Computed values

VSSe (space group P3m1), biaxial ε∥ = +0.8%, (0001) plane by PBE+D3(BJ) (remark: doubtful) -> magnetic moment per atom 0.2 μ_B/atom
Ti2CrN3 (space group C2/m) by GGA-PBEsol -> magnetic moment per atom 0.2 μ_B/atom
VNiSi (space group F-43m), +3% biaxial strain in the (111) plane by DFT-LDA -> magnetic moment per atom 0.3 μ_B/atom
Mn3Ni6InGa2 (space group P-3m1), -1.2% biaxial strain in the (0001) plane by GGA-PBEsol -> magnetic moment per atom 1.0 μ_B/atom
MnFe5 (space group P2/m), +1% biaxial strain in the (010) plane, other dimensions held by GGA-PBEsol -> magnetic moment per atom 1.9 μ_B/atom
MgCu3O4 (space group Amm2) by rev-vdW-DF2 -> magnetic moment per atom 0.1 μ_B/atom
CoFeNi (space group P3m1) by GGA-PBEsol -> magnetic moment per atom 1.6 μ_B/atom [experiment: Fe0.333Co0.333Ni0.333 (alloy, Fm-3m): saturation moment per atom = 1.702 μB (5 K, SQUID magnetometry)]
K2CoAlF7 (space group Imma) by r²SCAN -> magnetic moment per atom 0.0 μ_B/atom